| Crystal | Symmetry | Case | lab value | Theory | Result |
|---|---|---|---|---|---|
| diniobium carbide (Nb2C) | P-3m1 | - | density 7.85 g/cm³ (Mo2C type, x-ray); Nb2C (hexagonal, P63/mmc): cohesive energy 8.1 eV per atom (atomization energy from thermochemical data at 298 K) | r²SCAN+rVV10 | ρ_calc 7.80 g/cm3; energy above the convex hull of competing phases 11 meV/atom; cohesive energy 7.68 eV atom⁻¹; D(E_F) 0.28 per eV per atom |
| NaCuS | Pnma | - | - | HSEsol | theoretical energy band gap 1.12 eV |
| Gd3AuO4F2 | P-1 | - | - | r²SCAN | formation enthalpy -3.30 eV atom⁻¹ |
| AuBe5-type ZrNi5 | F-43m | - | - | r²SCAN | cell volume per atom 12.2 Å³/atom |
| Na2Cu2F7 | C2/c | - | - | r²SCAN | transport spin polarization for the optimal current direction 99 %; largest altermagnetic splitting between spin-up and spin-down bands 0.48 eV; mean altermagnetic band splitting 0.162 eV; stabilization energy of the best altermagnetic state over the best non-altermagnetic state 4.0 meV per magnetic atom |
| Ruddlesden-Popper HfSr2O4 | I4/mmm | start: r²SCAN | - | G0W0@r²SCAN | minimum direct G0W0 band gap (r2SCAN starting point) 6.08 eV; energy difference between the lowest direct and fundamental quasiparticle gaps (G₀W₀, r²SCAN starting point) 0.16 eV |
| BaLiSF | R-3m | - | - | HSE06 | theoretical energy band gap 4.52 eV |
| Rb2SeBr6 | Fm-3m | - | - | rev-vdW-DF2 | cell volume per atom 32.1 Å³/atom |
| Na2NiFeO4 | P2/c | - | - | r²SCAN+U | ρ_calc 4.56 g/cm3; energy above the convex hull of competing phases 12 meV/atom |
| V2OsN | P-6m2 | - | - | r²SCAN | largest site-resolved magnetic moment 0.40 μB; saturation magnetisation μ_0M_s 0.00 T; abs((N_↑ − N_↓)/(N_↑ + N_↓)) at E_F 0.0 %; energy by which FM order is favored over the best competing order -4.1 meV per magnetic atom |
| Rb2PdH2 | I4/mmm | - | - | G0W0@HSE06 | smallest direct quasiparticle gap from G0W0 on top of HSE06 2.81 eV; difference between the lowest direct and fundamental band gaps (E_dir − E_g) from G₀W₀ on top of HSE06 0.32 eV |
| Ag5Tl3Se4 | Pm | - | - | PBE | formation enthalpy -0.19 eV atom⁻¹ |
| TlCa2Na | Fm-3m | - | - | r²SCAN | formation enthalpy -0.30 eV atom⁻¹ |
| InNiLa | P-62m | - | - | r²SCAN | ρ_calc 7.74 g/cm3; energy above the convex hull of competing phases 41 meV/atom; cohesive energy 4.16 eV atom⁻¹; D(E_F) 0.94 per eV per atom |
| TiZnCu2S4 | P222 | - | - | r²SCAN | theoretical energy band gap 0.73 eV |
| K2MnAuF8 | C2/m | - | - | r²SCAN+U+rVV10 | magnetic moment 0.00 μB per atom |
| Mn2La2O5 | Cmcm | - | - | r²SCAN+U | magnetic moment 0.00 μB per atom |
| double perovskite manganese orthotellurate | - | - | - | r²SCAN | formation enthalpy -1.66 eV atom⁻¹ |
| CePt2 | Fd-3m | - | - | PBE | ρ_calc 15.02 g/cm3; energy above the convex hull of competing phases 35 meV/atom; cohesive energy 6.15 eV atom⁻¹; D(E_F) 2.13 per eV per atom |
| TaMgBO5 | C2/c | - | - | PBE | cell volume per atom 10.6 Å³/atom |
| Cs2AgBi | Cmcm | - | - | HSE06 with spin-orbit coupling | ΔE_g (smallest vertical gap minus band gap, HSE06 with SOC) 0.23 eV; HSE06 band gap reduction due to spin-orbit coupling 0.29 eV |
| NiNbAs2 | Pnma | treated as non-magnetic | NiNbAs2 (Pnma): volume 15.42 Å³/atom (diffraction) | r²SCAN | cell volume per atom 15.4 Å³/atom |
| germanium telluride (GeTe) | R-3m | - | GeTe (R3m): density 6.14 g/cm³ | HSEsol | theoretical smallest valence-to-conduction band separation at the same k-point 0.45 eV; ρ_calc 5.79 g/cm3 |
| LiB6C | C2/m | - | - | r²SCAN | formation enthalpy -0.14 eV atom⁻¹ |
| arsenic trisulfide (As2S3) | P63cm | - | As2S3 (P21/c): volume 23.14 Å³/atom (diffraction) | r²SCAN+rVV10 | cell volume per atom 25.5 Å³/atom |
| GdIr3 | R-3m | - | - | r²SCAN | ρ_calc 17.21 g/cm3; energy above the convex hull of competing phases 14 meV/atom; cohesive energy 6.96 eV atom⁻¹; D(E_F) 0.90 per eV per atom |
| NaErPO4F | C2/m | - | - | r²SCAN | formation enthalpy -3.24 eV atom⁻¹ |
| Ga2SrAs2 | R-3m | - | - | PBE | magnetic moment 0.00 μB per atom |
| Cs2RuCl4F2 | I4/mmm | - | - | r²SCAN+rVV10 | ρ_calc 3.72 g/cm3; energy above the convex hull of competing phases 13 meV/atom; cohesive energy 3.65 eV atom⁻¹ |
| Al4ScCu3O12 | Im-3 | compare: mixture | - | PBEsol | band gap calculated with the PBEsol functional 1.24 eV |
| tellurium tetrabromide (TeBr4) | I-43m | - | TeBr4 (monoclinic, C2/c): density 4.31 g/cm³ (288 K) | r²SCAN+D4 | ρ_calc 4.22 g/cm3; energy above the convex hull of competing phases -121 meV/atom |
| Mo2Hf3Si3 | P63/mcm | - | - | r²SCAN | shear modulus 93.3 GPa; E 240 GPa |